Simulation summary

In4Se3S2 in C2/m, No. 12 was studied in PBEsol (remark: without LO-TO splitting), where its highest zone-center phonon frequency equals 249 cm-1.

Pd6AgAu3In2 in Cm, No. 8 was studied in PBEsol, where its density of states within about 0.4 eV of the Fermi level equals 0.297 states/eV per atom, its shear modulus (Hill average) equals 52.18 GPa, its Young's modulus (Hill average) equals 141.9 GPa, its Poisson's ratio (Hill average) equals 0.360, its longitudinal speed of sound in a polycrystal equals 4.198 km/s and its transverse speed of sound in a polycrystal equals 1.965 km/s.

Ga2O3 in Ia-3 was studied in OFR2, where its volume equals 10.0 Å³/atom. Experimentally, Ga2O3 (C2/m) has a volume of 10.44 Å³/atom (273 K, diffraction).

La2NiPtSi2 in Pc, No. 7 was studied in MACE-MPA-0 (machine-learned potential), where its bulk modulus equals 81 GPa.

Cs2Li2OIBr in I4mm, No. 107 was studied in r2SCAN+D3(BJ)-ATM (remark: without LO-TO splitting), where its highest zone-center phonon frequency equals 403 cm-1.

Ba2MgAs2 in Cmc21, No. 36 was studied in r2SCAN, where its formation energy equals -1.27 eV/atom.

Within MS-B86bl, Ru2PtAl3 in Cmmm, No. 65 (at 4.5 GPa) is found to have a density of states within about 0.2 eV of the Fermi level of 0.237 states/eV per atom.

Within SevenNet-l3i5 (machine-learned potential), Cs2PdCuCl6 in I4/mmm (remark: doubtful: the cell is unstable against strain in DFT) is found to have a shear modulus (Hill average) of 7.26 GPa, a Young's modulus (Hill average) of 18.80 GPa, an elastic constant C11 of 27.01 GPa, an elastic constant C12 of 9.93 GPa, an elastic constant C13 of 10.80 GPa and an elastic constant C33 of 20.59 GPa.

KNaGe2H6 in Pm, No. 6 was studied in SG4, where its mean electron effective mass equals 0.39 m_e.

Ca2H3Br in P-3m1 was studied in PBEsol, where its formation energy equals -1.04 eV/atom.

Ge2S2SeTe in P3m1, No. 156 was studied in rVV10, where its density equals 4.906 g/cm³, its mean distance to the nearest neighbour equals 2.619 Å, its lattice constant a equals 3.572 Å, its lattice constant c equals 12.74 Å and its mean distance from the Ge site to its 6 nearest neighbours equals 2.690 Å.

Within GW (G0W0 from PBEsol), K6OTe2 in P-3m1, No. 164 is found to have a calculated band gap of 2.69 eV.

Within HSEsol, MnRh2Ga in Fm-3m, No. 225 (+0.75% uniaxial strain along [001]) is found to have a calculated band gap of 0.00 eV.

Within LDA, Au3TaSe4 in P-43m is found to have a lowest optical phonon at the zone centre (negative if imaginary) of 33.44 cm⁻¹.

lead polonide in F-43m, No. 216 was studied in PET-MAD-S 1.6 (machine-learned potential) (remark: without LO-TO splitting), where its highest zone-center phonon frequency equals 89 cm-1.

W2Mo2S7Se in P3m1 was studied in r2SCAN+D3(BJ), where its formation energy equals -0.99 eV/atom.

Within r2SCAN, MgZnCdSeTe2 in C2, No. 5 is found to have a formation energy of -0.82 eV/atom.

Within HSE06, ScHfPtZn in P4mm (remark: doubtful: it includes the strain energy of another functional's geometry) is found to have a formation energy of -0.79 eV/atom.

SrCaAsI in R3m was studied in PBEsol (remark: without LO-TO splitting), where its highest zone-center phonon frequency equals 201 cm-1.

Ga4PAsSb2 in Pmm2, No. 25 was studied in PBEsol, where its calculated smallest direct gap equals 0.157 eV.

Within PET-MAD-S 1.6 (machine-learned potential), LaHS2 in P21/m, No. 11 (-1% uniaxial strain along [100]) (remark: without LO-TO splitting) is found to have a highest zone-center phonon frequency of 2671 cm-1.

RhSn2 in Fm-3m, No. 225 was studied in LAK, where its volume equals 22.3 Å³/atom. In experiments on RhSn2 (I4/mcm), the volume is 19.25 Å³/atom (diffraction).

Ti3MoSi2 in Fmm2, No. 42 was studied in r2SCAN, where its density of states within about 0.4 eV of the Fermi level equals 0.694 states/eV per atom, its highest zone-centre vibration of the computed cell equals 460.0 cm⁻¹ and its energy of mixing from Ti2Si and Mo2Si in the I4/mcm structure equals -49.73 meV/atom.

K3Ta2BiO9 in P-3m1, No. 164 was studied in evGW0@PBEsol, where its calculated band gap equals 3.31 eV.

Within HSE06, InGaBP3 in P3m1, No. 156 (+0.5% biaxial strain in the (0001) plane) is found to have a calculated band gap of 0.87 eV.

Li2BaCaBi2 in P-3m1, No. 164 was studied in PET-OMat-S (machine-learned potential), where its lowest optical phonon at the zone centre (negative if imaginary) equals 58.32 cm⁻¹, its mean lattice thermal conductivity at 300 K equals 2.175 W/(m K), its lattice thermal conductivity across the c axis at 300 K equals 2.383 W/(m K), its lattice thermal conductivity along the c axis at 300 K equals 1.760 W/(m K) and its mean lattice thermal conductivity at 300 K with a single isotope of each element equals 2.184 W/(m K).

FrBaF3 in R3c, No. 161 was studied in r2SCAN, where its mean electron effective mass equals 0.43 m_e.

NbCoNiAl in F-43m, No. 216 (+1% uniaxial strain along [111]) was studied in r2SCAN, where its lowest optical phonon at the zone centre (negative if imaginary) equals 171.1 cm⁻¹.

Al4Te3S in Cm, No. 8 was studied in r2SCAN+D3(BJ), where its density equals 3.721 g/cm³, its mean distance to the nearest neighbour equals 2.517 Å, its lattice constant a equals 18.38 Å, its lattice constant b equals 3.977 Å, its lattice constant c equals 6.855 Å and its β of the conventional cell equals 111.4 °.

Within r2SCAN, Mo6RhAl in Pm-3, No. 200 is found to have a volume of 15.2 Å³/atom.

Li2AuGa in F-43m, No. 216 was studied in PBEsol, where its electron-phonon coupling constant λ equals 0.446 and its electrons' mean free path at 300 K equals 10.91 nm.

Within optPBE-vdW, BaPtZnGe2 in I-4m2, No. 119 is found to have a calculated band gap of 0.00 eV.